compound & symmetry & case & experiment & functional & remark & result \\
\hline
Ga$_3$AlN$_3$As & P3m1 & C incorporated on the N sublattice (site 3 of 3), 1 in 12 & - & PBE & - & substitution energy 0.95 eV \\
1T-SnSSe & - & Br incorporated on the S sublattice, 1 in 9 & SnSSe (alloy, P-3m1): band gap = 1.59 eV (nanostructure, diffuse reflectance) & PBEsol+D3(BJ) & - & calculated widest gap near the Fermi level 0.691 eV; calculated gap between filled and empty levels 0.000 eV \\
MgSnN$_2$ & P$\bar{6}$m2 & (11$\bar{2}$0) face, 5.6 Å film & - & PBE & - & surface energy 1.00 J/m² \\
In$_2$Bi & P6$_3$/mmc & neutral missing Bi atom, 36-atom cell, In-rich & - & RPBE & doubtful: it includes the strain energy of another functional's geometry & defect formation energy 0.16 eV \\
HfZrO$_4$ & Cmmm & (010) face, 13.8 Å film & - & HSE06@PBE & - & calculated smallest direct gap 5.485 eV \\
D019 Ti3Ga & P63/mmc & - & - & r2SCAN & doubtful: it includes the strain energy of another functional's geometry & energy of formation -0.35 eV per atom \\
Cs$_2$NaFeF$_6$ & Fm$\bar{3}$m & (110) face, 6.1 Å film & - & PBEsol & - & net moment 0.50 μB per atom \\
Hf$_2$ZrNbO$_8$ & Amm2 & - & - & PW91 & doubtful & density of states within about 0.4 eV of the Fermi level 0.305 states/eV per atom \\
Cs3KP2O6F2 & Pmn21 & - & - & LAK & - & mean electron mass 0.46 electron masses \\
IrO2 & Pa-3 & - & IrO2 (P42/mnm): formation enthalpy = -57.4 kcal/mol (298 K) & MACE-MPA-0 (machine-learned potential) & - & energy of formation -0.85 eV per atom \\
Ba2FeNbO6 & P4/mmm & - & - & HSE06 & not the ground state & largest spin moment on one atom 4.232 μB \\
AgReO4 & I41/a & - & - & PBE0@PBE & - & calculated smallest direct gap 4.666 eV \\
RhPt & P4/mmm & (110) face, 3.8 Å film & - & LDA & - & calculated band gap 0.00 eV \\
Nb$_5$VN$_6$ & P$\bar{6}$ & - & - & LDA & - & volume 10.7 Å³ per atom \\
Hf$_2$GeSiO$_8$ & I$\bar{4}$ & - & - & HSE06@PBE & - & calculated band gap 6.53 eV \\
TaC & - & (11-20) film, about 8 Å thick & - & PBE & - & work function 3.99 eV \\
Th$_2$O$_2$SeS & P4mm & - & - & r2SCAN & - & volume 18.6 Å³ per atom \\
ThO$_2$ & Pnma & neutral missing Th atom, 24-atom cell & undoped ThO2 (fluorite (cubic), Fm-3m): band gap = 5.4 eV (single crystal, spectroscopic ellipsometry) & r2SCAN+D3(BJ)-ATM & - & calculated widest gap near the Fermi level 3.194 eV; calculated gap between filled and empty levels 0.000 eV \\
Zr & Fm-3m & (001) surface, 11.2 Å film & Zr (phase not stated): work function = 4.1 eV (polycrystal, Richardson value with fitted prefactor, thermionic emission) & WC & - & work function 3.93 eV \\
FeNiSb$_2$S$_2$ & Pm & - & - & PBE & doubtful & density of states within about 0.4 eV of the Fermi level 0.561 states/eV per atom \\
B2 MgAu & Pm$\bar{3}$m & (110) face, 9.2 Å film & - & PBEsol & - & work function 4.02 eV \\
SnGe & R-3m & (0001) surface, 21.2 Å film, hydrogen-capped & - & PW91 & doubtful: it includes the strain energy of another functional's geometry & surface energy relative to the bulk and H2 molecules 0.428 J/m² \\
delta-AuSn & P63/mmc & neutral B interstitial, 32-atom cell & - & optB88-vdW & - & density of states within about 0.4 eV of the Fermi level 0.377 states/eV per atom \\
CuO & P4$_2$/mmc & neutral missing O atom, 32-atom cell & - & PBEsol & - & mean outward shift of the defect site's first shell of neighbours -0.149 Å; largest shift of a host atom 0.152 Å \\